{"formula": "CoPt2Pd(11-20) surface", "sg": "R-3m", "case": "film thickness 6.8 Å", "xc": "WC", "magnetization M [μ_B/atom]": 0.73}
{"formula": "Sr2CoCuP2", "sg": "P-6m2", "xc": "DFT (PBEsol)", "remark": "doubtful", "magnetization M [μ_B/atom]": 0.03}
{"formula": "PuPt", "sg": "Cmcm", "xc": "PBEsol+SOC", "magnetization M [μ_B/atom]": 2.41, "measured": "saturation moment per atom 0.11 μB (magnetisation)"}
{"formula": "CoAl3", "sg": "P63/mmc", "case": "(0001) surface, 3.7 Å film", "xc": "DFT (PBEsol)", "magnetization M [μ_B/atom]": 0.15}
{"formula": "V4Fe5Al", "sg": "P4/mmm", "case": "(110) surface, 8.0 Å film", "xc": "r²SCAN+rVV10", "remark": "doubtful", "magnetization M [μ_B/atom]": 0.40}
{"formula": "AgCo2NiF8", "sg": "Cmmm", "case": "(010) surface, 10.2 Å film", "xc": "DFT (PBEsol)", "remark": "not the ground state", "magnetization M [μ_B/atom]": 0.75}
{"formula": "Fe2Nb2O7(110) surface", "sg": "C2/m", "case": "film thickness 10.0 Å", "xc": "MVS", "magnetization M [μ_B/atom]": 0.73}
{"formula": "CoCu3Al5(100) surface", "sg": "I-4m2", "case": "film thickness 6.0 Å", "xc": "r2SCAN meta-GGA", "magnetization M [μ_B/atom]": 0.08}
{"formula": "BaMoF6", "sg": "R-3m", "case": "(11-20) surface, 3.7 Å film", "xc": "HISS", "magnetization M [μ_B/atom]": 0.25}
{"formula": "Zr2Ir2CoNiAl2", "sg": "P-4m2", "xc": "r2SCAN meta-GGA", "magnetization M [μ_B/atom]": 0.21}
{"formula": "Ba2Ag2CoO2Se2(100) surface", "sg": "I4/mmm", "case": "film thickness 6.0 Å", "xc": "DFT (PBEsol)", "magnetization M [μ_B/atom]": 0.29}
{"formula": "Cu2Fe3Al3", "sg": "Immm", "xc": "DFT (PBEsol)", "magnetization M [μ_B/atom]": 0.40}
{"formula": "CaNd2Ni4Ga2", "sg": "C2/m", "xc": "DFT (PBEsol)", "magnetization M [μ_B/atom]": 0.75}
{"formula": "RuNi3Cu2", "sg": "P3m1", "case": "(11-20) surface, 5.1 Å film", "xc": "DFT (PBEsol)", "magnetization M [μ_B/atom]": 0.33}
{"formula": "CeHg(110) surface", "sg": "Pm-3m", "case": "film thickness 8.0 Å", "xc": "DFT (PBEsol)", "magnetization M [μ_B/atom]": 0.65}
{"formula": "MnAgAl2(110) surface", "sg": "P4/mmm", "case": "film thickness 7.9 Å", "xc": "r2SCAN meta-GGA", "magnetization M [μ_B/atom]": 0.79}